DFT results

crystal, symmetry, case, theory, remark, result, lab value
tetragonal NbYO4, No. 115, -, PBE, -, softest optical mode frequency at q = 0 (negative if unstable) -199.5 1/cm; one-third of the trace of the high-frequency dielectric tensor 6.603; long-wavelength refractive index n∞ averaged over polarisation directions 2.570; linear birefringence (e-ray index minus o-ray index) -0.416, -
trigonal GaBP2, No. 156, +2% biaxial strain parallel to (0001), PW91, -, softest optical mode frequency at q = 0 (negative if unstable) 118.1 1/cm, -
trigonal SnBaCO, No. 156, -, SevenNet-0 (machine-learned potential), -, softest optical mode frequency at q = 0 (negative if unstable) 66.25 1/cm, -
monoclinic NaCO2, No. 14, "+1% uniaxial deformation along [010], cell otherwise fixed", PBEsol, -, softest optical mode frequency at q = 0 (negative if unstable) 56.75 1/cm; one-third of the trace of the high-frequency dielectric tensor 2.350; long-wavelength refractive index n∞ averaged over polarisation directions 1.533, "unstrained NaCO2 (P21/c): refractive index 1.415 (at 589 nm, least principal value)"
trigonal ordered W0.5Mo0.5S1.25Se0.75, No. 156, +3.6% biaxial strain parallel to (0001), PET-MAD-S 1.6+D3(BJ) (machine-learned potential), -, softest optical mode frequency at q = 0 (negative if unstable) 12.28 1/cm, -
Ga4P3Sb, Amm2, -, SevenNet-l3i5 (machine-learned potential), -, softest optical mode frequency at q = 0 (negative if unstable) 63.12 1/cm, -
TiMo3, R-3m, -, PBEsol, -, softest optical mode frequency at q = 0 (negative if unstable) 183.4 1/cm, -
CaLa2S4, I-42d, -1% biaxial strain in the (001) plane, PBEsol, -, softest optical mode frequency at q = 0 (negative if unstable) 94.72 1/cm, -
orthorhombic GaIn2P3, No. 44, -, PBEsol, -, softest optical mode frequency at q = 0 (negative if unstable) 64.86 1/cm, -
GeSi4C4Sn, P3m1, -, MACE-MPA-0 (machine-learned potential), doubtful: it relaxed to a cell whose proportions differ from the given one's by over 8%, softest optical mode frequency at q = 0 (negative if unstable) 56.05 1/cm, -
cubic ordered SrZr0.5Ti0.5O3, No. 225, -, LDA, -, softest optical mode frequency at q = 0 (negative if unstable) -156.1 1/cm; one-third of the trace of the high-frequency dielectric tensor 5.338; long-wavelength refractive index n∞ averaged over polarisation directions 2.311; linear birefringence (e-ray index minus o-ray index) 0.000, -
tetragonal NbVC2, No. 123, -, PBE, -, softest optical mode frequency at q = 0 (negative if unstable) 219.2 1/cm, -
InAl3O6, R3, -, PBEsol, -, softest optical mode frequency at q = 0 (negative if unstable) 175.8 1/cm, -
Cd2SSe, P3m1, -, PBE, -, softest optical mode frequency at q = 0 (negative if unstable) 26.78 1/cm, -
tetragonal ZrCrN2, No. 123, -, PBE, -, softest optical mode frequency at q = 0 (negative if unstable) 162.5 1/cm, -
RbCa4AsO3, P-6m2, +0.8% uniaxial strain along [0001], PBE, -, softest optical mode frequency at q = 0 (negative if unstable) -30.63 1/cm; one-third of the trace of the high-frequency dielectric tensor 4.361; long-wavelength refractive index n∞ averaged over polarisation directions 2.088, -
Al2InGaO6, R3, -, PBEsol, -, softest optical mode frequency at q = 0 (negative if unstable) 164.8 1/cm, -
hexagonal SrKCO3F, No. 187, [0001] axis strained uniaxially by +4.5%, PBEsol, -, softest optical mode frequency at q = 0 (negative if unstable) 62.13 1/cm; one-third of the trace of the high-frequency dielectric tensor 2.340; long-wavelength refractive index n∞ averaged over polarisation directions 1.530; linear birefringence (e-ray index minus o-ray index) -0.123, "unstrained SrKCO3F (P-6m2): size of the birefringence 0.1049 (at 1064 nm, refractive indices measured at five wavelengths)"
InGa2N3, I-4m2, -1% uniaxial strain along [001], GFN1-xTB (tight binding), -, softest optical mode frequency at q = 0 (negative if unstable) 89.00 1/cm, -
orthorhombic ordered TiTa0.5Nb0.5Al6, No. 47, -, SevenNet-l3i5 (machine-learned potential), -, softest optical mode frequency at q = 0 (negative if unstable) 98.82 1/cm, -
CuAu-ordered In0.5Ga0.5Sb, -, [110] axis strained uniaxially by -2%, PET-OMat-S (machine-learned potential), -, softest optical mode frequency at q = 0 (negative if unstable) 40.48 1/cm, -
orthorhombic BiSbS2I2, No. 31, -, SevenNet-0+D3(BJ) (machine-learned potential), -, softest optical mode frequency at q = 0 (negative if unstable) 27.18 1/cm, -
trigonal ordered ZnS0.5Se0.5, No. 156, -, PET-OMat-S (machine-learned potential), -, softest optical mode frequency at q = 0 (negative if unstable) 61.53 1/cm, -
AgLaTa2O7, P4/mmm, -, SevenNet-l3i5 (machine-learned potential), -, softest optical mode frequency at q = 0 (negative if unstable) -70.86 1/cm, -
rutile GeO2, No. 136, -, PBEsol, -, softest optical mode frequency at q = 0 (negative if unstable) 150.7 1/cm; one-third of the trace of the high-frequency dielectric tensor 4.403; long-wavelength refractive index n∞ averaged over polarisation directions 2.098, "electronic permittivity 4.4 (along c), refractive index 2.05 (tetragonal, rutile)"
tetragonal ordered In0.2Ga0.8Sb, No. 119, -, PET-OMAD-S+D3(BJ) (machine-learned potential), -, softest optical mode frequency at q = 0 (negative if unstable) 33.64 1/cm, -
NaBiF2Cl2, P4mm, -, SevenNet-l3i5 (machine-learned potential), -, softest optical mode frequency at q = 0 (negative if unstable) -30.90 1/cm, -
hexagonal CdPbSSe, No. 186, [0001] axis strained uniaxially by -0.75%, PBE, -, softest optical mode frequency at q = 0 (negative if unstable) 11.29 1/cm, -
Au2ClBr, I41md, -, SevenNet-0+D3(BJ) (machine-learned potential), -, softest optical mode frequency at q = 0 (negative if unstable) 27.59 1/cm, -
cubic CdF2, -, -3.6% biaxial strain parallel to (001), PBEsol+D3(BJ), -, softest optical mode frequency at q = 0 (negative if unstable) 252.9 1/cm; one-third of the trace of the high-frequency dielectric tensor 2.907; long-wavelength refractive index n∞ averaged over polarisation directions 1.705; linear birefringence (e-ray index minus o-ray index) 0.029, "unstrained CdF2 (Fm-3m): refractive index 1.56 (at 589 nm, 298 K); unstrained CdF2 (fluorite, Fm-3m): electronic permittivity 2.4"
cristobalite-like BPO4, -, -, PBE, -, softest optical mode frequency at q = 0 (negative if unstable) 217.2 1/cm; one-third of the trace of the high-frequency dielectric tensor 2.591; long-wavelength refractive index n∞ averaged over polarisation directions 1.610; linear birefringence (e-ray index minus o-ray index) 0.006, "electronic permittivity 2.7 (tetragonal I-4, single crystal, in the basal plane, 300 K, FTIR reflectivity), refractive index 1.597 (high-cristobalite type, at 589 nm, mean index), size of the birefringence 0.0052 (at 1014 nm)"
A7 Sb, -, "+2% (0001) biaxial strain, out-of-plane dimension fixed", SevenNet-0 (machine-learned potential), -, softest optical mode frequency at q = 0 (negative if unstable) 90.11 1/cm, -